First-principles data

With r²SCAN, we obtain for tetragonal W<sub>3</sub>LuC (space group P4/mmm) a formation energy per atom of -0.13 eV/atom.
As measured, BaTeF6 (Fdd2) has a volume of 16.11 Å³/atom (diffraction). With r²SCAN+rVV10, we obtain for triclinic BaTeF<sub>6</sub> (space group P-1) a volume of 14.6 Å3/atom.
Calculations on CsLiZrS3 (space group Cmcm) with HSEsol, of the electrons alone, at long wavelengths yield a Δn of 0.453 and an index of refraction of 2.342.
Calculations on hexagonal AuCu<sub>9</sub>Ca<sub>2</sub> (space group P-6m2) with r²SCAN yield a formation energy per atom of -0.17 eV/atom.
With Boltzmann equation in the hybrid HSE06, we obtain for LaB3O6 (space group C2/c) (temperature: 300) an average κ<sub>L</sub> at 300 K (HSE06, BTE) of 4.87 W/m·K, a smallest principal value of the HSE06 BTE lattice thermal conductivity tensor at 300 K of 2.71 W/m·K, a ratio of κ<sub>L</sub> along the most conductive direction to that along the least conductive at 300 K (Boltzmann transport, HSE06) of 3.37, an average fractional linewidth Γ/ω at T = 300 K from the HSE06 phonon BTE of 1.84 % and a relative coherence contribution to the lattice thermal conductivity at 300 K (BTE, HSE06) of 9.03 %.
With r²SCAN, we obtain for orthorhombic Ta<sub>2</sub>Bi<sub>4</sub>PbO<sub>11</sub>Te (space group Pmc2<sub>1</sub>) a net spin moment of 0.00 Bohr magnetons per atom.
Calculations on rhombohedral SrMnC<sub>2</sub>O<sub>6</sub> (space group R-3) with PBEsol, on the structure from r²SCAN+U yield an electronic part of the relative permittivity from the PBEsol functional of 3.22.
With G0W0@r²SCAN, we obtain for AlB2-type titanium diboride a G0W0 quasiparticle lifetime of electrons 2 eV above the Fermi level of 16.9 fs, an electron λ<sub>inel</sub> (2 eV, G₀W₀) of 8.5 nm, an electron λ<sub>inel</sub> (5 eV, G₀W₀) of 0.8 nm, a hot-hole lifetime at 2 eV (G0W0) of 19.5 fs and a G0W0 hole inelastic mean free path at 2 eV of 11.8 nm.
With r²SCAN, we obtain for orthorhombic Ru<sub>3</sub>MoB<sub>8</sub> (space group Pmm2) a volume of 9.0 Å3/atom.
With GGA-PBEsol, we obtain for orthorhombic Be<sub>4</sub>CuSc (space group Cmmm) a formation energy per atom of -0.21 eV/atom.
Calculations on Mo3Ir (space group Pm-3n) with r²SCAN yield a volume of 15.3 Å3/atom.
With HSE, we obtain for MoTeO6 (space group R-3) a static ε<sub>r</sub> of 59.2.
Calculations on AlBO3 (space group Cc) with r²SCAN yield a static ε<sub>r</sub> of 6.1.
With r²SCAN, we obtain for cubic Nd<sub>4</sub>Sr<sub>12</sub>O<sub>15</sub> (210) (space group Im-3m) an E<sub>surf</sub> of 0.84 J/m^2.
Calculations on tetragonal Zr<sub>2</sub>N (space group I4<sub>1</sub>/amd) (spin-orbit: if heavy) with r²SCAN yield an electrical resistivity of a square nanowire 8 nm wide at 300 K (r2SCAN, with any SOC correction) of 67.6 μΩ-cm.
Calculations on Ba11InSb2As7 (space group Iba2) with HSE yield a computed band-gap energy of 1.42 eV.
Calculations on monoclinic Mn<sub>7</sub>Co<sub>3</sub>O<sub>11</sub> (space group P2<sub>1</sub>) (temperature: 300) with r²SCAN+U yield a relative weight of four-phonon processes in the scattering of heat-conducting phonons at 300 K (r2SCAN+U Boltzmann transport) of 18.5 % and a phonon mean free path at 50% cumulative lattice thermal conductivity at 300 K (BTE, r2SCAN+U) of 10.1 nm.
Calculations on monoclinic HfAl<sub>2</sub>BeN<sub>4</sub> (space group Pc) with r²SCAN, for one domain at 0 K yield a magnitude of d<sub>33</sub> along [001] of 15.3 pC/N.
With r²SCAN, we obtain for tetragonal Ta<sub>18</sub>Bi<sub>4</sub>O<sub>13</sub> (space group P4/mmm) a computed band-gap energy of 0.00 eV.
With r²SCANh, we obtain for KTaWO6 (space group P3) an optical permittivity ε<sub>opt</sub> of 3.34, a min ω<sub>opt</sub>(Γ) of 103 cm^-1 and a frequency of the highest optical mode at the Γ point (LO–TO splitting included) of 871 cm^-1.
Calculations on tetragonal NbSr<sub>2</sub>O<sub>4</sub> (space group I4/mmm) with r²SCAN+rVV10 yield a lowest principal plasma energy of 0.29 eV, an intermediate-to-maximum principal plasma frequency ratio of 1, a solar absorption efficiency of a flat surface of 66 %, a visible light transmittance of a film 10 nm thick of 92 %, a plasmonic figure of merit −ε′/ε″ at 633 nm of 0.00 and a R at 633 nm of 5 %.
Calculations on hexagonal Ga<sub>2</sub>SeS (space group P6<sub>3</sub>mc) with HSE06+D3 yield a computed smallest direct gap of 2.18 eV, a ρ of 4.67 g/cm³ and a ΔE vs. competing phases of 12 meV/atom.
With r²SCAN+rVV10, we obtain for cubic Cu<sub>3</sub>Ge<sub>5</sub>P<sub>6</sub> (100) (space group I-43m) an E<sub>surf</sub> of 1.18 J/m^2.
Calculations on CaYAlO4 (space group I4mm) with r²SCAN yield a net spin moment of 0.00 Bohr magnetons per atom.
Calculations on rhombohedral Al<sub>3</sub>Ga<sub>2</sub> (10-14) (space group R-3m) with r²SCAN yield an E<sub>surf</sub> of 0.70 J/m^2.
With r²SCAN+rVV10 with independent particles and HSE06's gap, where absorption reaches 1 per μm, we obtain for cubic SnPtSe (space group P2<sub>1</sub>3) (gap: HSE06, wavelength: 589, thickness: 500) (remark: by direct transitions alone, 0.33 eV above the indirect gap) a photon energy at α = 1 × 10⁴ cm⁻¹ of 1.12 eV.
Calculations on trigonal Nb<sub>2</sub>Ca<sub>3</sub>BaNa<sub>6</sub>P<sub>8</sub> (space group P-3m1) with HSE yield a net spin moment of 0.00 Bohr magnetons per atom.
With r²SCAN, we obtain for V2ReMn (space group P4/mmm) a ρ of 10.50 g/cm³, a ΔE vs. competing phases of 30 meV/atom, a cohesive energy of the solid of 5.33 eV/atom and an electronic density of states at the Fermi level N(E<sub>F</sub>) of 0.50 per eV per atom.
Calculations on tetragonal Ag<sub>4</sub>Mg (space group I4/m) with r²SCAN yield an e-ph-limited resistivity at 300 K, minimised over current direction of 2.86 μΩ-cm, an electrical resistivity anisotropy ratio (max/min) of 1.06, an electrical resistivity due to phonon scattering at 77 K, calculated with Ziman's formula and the r2SCAN functional of 0.55 μΩ-cm, a phonon-limited (1/ρ)(dρ/dT) at T = 300 K from r2SCAN of 0.351 % per K, a r2SCAN Drude scattering time τ at 300 K of 22.6 fs and an intraband plasma energy at the r2SCAN level of 8.62 eV.
With HSE, we obtain for trigonal MgLaIO<sub>6</sub> (space group P312) a computed smallest direct gap of 5.14 eV, a computed band gap including spin-orbit coupling of 4.99 eV, a ρ of 5.29 g/cm³ and a ΔE vs. competing phases of -86 meV/atom.
Calculations on LiTaCoGa (space group F-43m) (carriers: electrons) with a thermal average over PBEsol's bands (fitted to HSE06's, with spin-orbit coupling) yield an electron conductivity effective mass (HSE06) of 2.269 mₑ.
Calculations on trigonal Cu<sub>2</sub>Mg<sub>2</sub>Ca<sub>3</sub>As<sub>4</sub> (space group P-3m1) (carriers: electrons) with a model fitted to full electron-phonon transport (PBEsol, on bands fitted to HSE06's) yield a peak directionally averaged thermoelectric power factor for electrons, predicted by a model fit to full matrix elements of 22 μW/(cm K²).